DFT (PBE) predicts that Sr substituting for Na in NaCrO2 (C2/m) (1 in 8) has a lattice parameter along the a axis of 5.200 Å, a unit-cell parameter b of 3.063 Å, a lattice parameter c of 5.695 Å, a doped-site bond distance d_avg, averaged over the 6 nearest neighbours of 2.430 Å and a ΔV_atom/V_atom of 3.524 %. DFT (PBEsol) predicts that a substitutional antimony impurity at the silicon site (site 1 of 2) in Pt6TiSi2 (P3, No. 143) (site fraction 1/6) has a lattice parameter along the a axis of 6.798 Å, a lattice parameter c of 3.395 Å, a doped-site bond distance d_avg, averaged over the 9 nearest neighbours of 2.751 Å and a ΔV_atom/V_atom of 2.539 %. DFT (PBE) predicts that a (100)-oriented slab of ordered GaP0.5As0.5 (approximately 8 Å in thickness, {11-20}-oriented with respect to the parent hexagonal axes) has a lattice parameter along the a axis of 6.528 Å, a unit-cell parameter b of 6.868 Å, a mean nearest-neighbour (NN) spacing of 2.376 Å and a vertical height h between the lowest and highest atoms of 6.552 Å. DFT (PBEsol) predicts that ordered Hf0.5Ti0.5O2 (I-4m2, No. 119) has a lattice parameter along the a axis of 3.878 Å and a lattice parameter c of 10.03 Å. DFT (PBE) gives a substitutional zinc impurity at the mercury site in defect chalcopyrite mercury gallium sulfide (site fraction 1/5) a lattice parameter along the a axis of 5.581 Å, a lattice parameter c of 10.45 Å, a doped-site bond distance d_avg, averaged over the 4 nearest neighbours of 2.384 Å and a ΔV_atom/V_atom of -1.829 %. PBE+D3(BJ) predicts that a substitutional indium impurity at the tantalum site in TaWS4 (P-6m2, No. 187) (site fraction 1/4) has a lattice parameter along the a axis of 3.257 Å, a lattice parameter c of 12.06 Å, a doped-site bond distance d_avg, averaged over the 6 nearest neighbours of 2.570 Å and a ΔV_atom/V_atom of 2.098 %. DFT (PBE) predicts that a substitutional strontium impurity at the barium site in KBa2AsBr2 (Amm2, No. 38) (site fraction 1/8) has a lattice parameter along the a axis of 12.55 Å, a unit-cell parameter b of 4.624 Å, a lattice parameter c of 8.009 Å, a doped-site bond distance d_avg, averaged over the 7 nearest neighbours of 3.380 Å and a ΔV_atom/V_atom of -1.297 %. DFT (PBE) gives marcasite iron disulphide a lattice parameter along the a axis of 4.437 Å, a unit-cell parameter b of 5.410 Å and a lattice parameter c of 3.390 Å. When it is measured, a = 4.447, b = 5.429, c = 3.385 Å (marcasite, single crystal, 160 K, Pnnm setting, single-crystal X-ray diffraction, on the paper's own axes).